Computed values

Within PBEsol, Nb2AlC MAX phase (P63/mmc) (at 6 GPa) is found to have a density of states within about 0.2 eV of the Fermi level of 0.376 states/eV per atom.
ScC2 (P6/mmm) was studied in r²SCAN+D3(BJ), where its density of states within about 0.2 eV of the Fermi level equals 0.322 states/eV per atom, its mean Fermi velocity equals 6.840 10⁵ m/s, its Drude plasma energy (mean over directions) equals 7.354 eV, its Drude plasma energy (in the basal plane) equals 7.016 eV, its Drude plasma energy (along c) equals 7.987 eV and its resistivity times mean free path, ρλ (mean over directions) equals 7.057 10⁻¹⁶ Ω m².
Within r2SCAN, AgCuSn2 (P-3m1) is found to have a density of states within about 0.2 eV of the Fermi level of 0.323 states/eV per atom and a mean Fermi velocity of 11.00 10⁵ m/s.
WNb (Pm-3m) was studied in r2SCAN, where its density of states within about 0.2 eV of the Fermi level equals 0.608 states/eV per atom.
Within r2SCAN, MoSiC2 (R3m) is found to have a density of states within about 0.2 eV of the Fermi level of 0.356 states/eV per atom, a mean Fermi velocity of 3.181 10⁵ m/s, a Drude plasma energy (mean over directions) of 3.001 eV, a Drude plasma energy (in the basal plane) of 3.403 eV, a Drude plasma energy (along c) of 1.962 eV and a resistivity times mean free path, ρλ (mean over directions) of 20.29 10⁻¹⁶ Ω m².
rock-salt ScS (Fm-3m) (+2.4% uniaxial strain along [001], other dimensions held) was studied in PBEsol, where its density of states within about 0.2 eV of the Fermi level equals 0.525 states/eV per atom, its mean Fermi velocity equals 7.214 10⁵ m/s, its Drude plasma energy (mean over directions) equals 6.685 eV, its Drude plasma energy (in the basal plane) equals 6.762 eV, its Drude plasma energy (along c) equals 6.527 eV and its resistivity times mean free path, ρλ (mean over directions) equals 8.535 10⁻¹⁶ Ω m².
TaVC (P3m1) was studied in PBE, where its density of states within about 0.2 eV of the Fermi level equals 0.374 states/eV per atom and its mean Fermi velocity equals 2.585 10⁵ m/s.
IrSe2 (P42/mnm) was studied in LDA, where its density of states within about 0.2 eV of the Fermi level equals 1.082 states/eV per atom.
MoPt2 (Immm) was studied in optB88-vdW, where its density of states within about 0.2 eV of the Fermi level equals 0.597 states/eV per atom and its mean Fermi velocity equals 5.501 10⁵ m/s.
TaMoCAs (P3m1) was studied in PBEsol, where its density of states within about 0.2 eV of the Fermi level equals 0.383 states/eV per atom, its mean Fermi velocity equals 3.119 10⁵ m/s, its shear modulus (Hill average) equals 140.1 GPa, its Young's modulus (Hill average) equals 354.0 GPa, its elastic constant C11 equals 361.3 GPa and its elastic constant C12 equals 175.7 GPa.
PdRuGe (F-43m) was studied in rVV10, where its density of states within about 0.2 eV of the Fermi level equals 0.838 states/eV per atom and its mean Fermi velocity equals 4.437 10⁵ m/s.
B2 cobalt aluminide (Pm-3m) (10 GPa) was studied in WC, where its density of states within about 0.2 eV of the Fermi level equals 0.379 states/eV per atom, its mean Fermi velocity equals 3.408 10⁵ m/s, its Drude plasma energy (mean over directions) equals 4.147 eV and its resistivity times mean free path, ρλ (mean over directions) equals 16.71 10⁻¹⁶ Ω m².
Experimentally, YCu (Pm-3m) has a C11 of 116 GPa and a C12 of 47.7 GPa. Within PBEsol, B2 YCu is found to have a density of states within about 0.2 eV of the Fermi level of 0.581 states/eV per atom, a mean Fermi velocity of 5.862 10⁵ m/s, a shear modulus (Hill average) of 38.01 GPa, a Young's modulus (Hill average) of 98.19 GPa, an elastic constant C11 of 125.0 GPa and an elastic constant C12 of 55.34 GPa.
When HfN (Fm-3m) is measured, the shear modulus is 174 GPa (rock salt), the Young's modulus is 420 GPa (ceramic, 298 K, stoichiometric, porosity unknown), the C11 is 679 GPa (rock salt) and the C12 is 119 GPa (295 K, neutron scattering). Within PBE, rock-salt HfN (Fm-3m) is found to have a density of states within about 0.2 eV of the Fermi level of 0.310 states/eV per atom, a mean Fermi velocity of 10.70 10⁵ m/s, a shear modulus (Hill average) of 159.5 GPa, a Young's modulus (Hill average) of 400.3 GPa, an elastic constant C11 of 594.1 GPa and an elastic constant C12 of 111.0 GPa.
Within PBE, WTiC2 (P-4m2) is found to have a density of states within about 0.2 eV of the Fermi level of 0.453 states/eV per atom and a mean Fermi velocity of 4.707 10⁵ m/s.
Ti2Cd (I4/mmm) ((001)-plane biaxial strain: +1.6%, cell clamped out of plane) was studied in PBEsol, where its density of states within about 0.2 eV of the Fermi level equals 0.658 states/eV per atom, its mean Fermi velocity equals 2.692 10⁵ m/s, its Drude plasma energy (mean over directions) equals 3.125 eV, its Drude plasma energy (along c) equals 3.059 eV, its resistivity times mean free path, ρλ (mean over directions) equals 17.65 10⁻¹⁶ Ω m² and its resistivity times mean free path, ρλ (in the basal plane) equals 15.48 10⁻¹⁶ Ω m².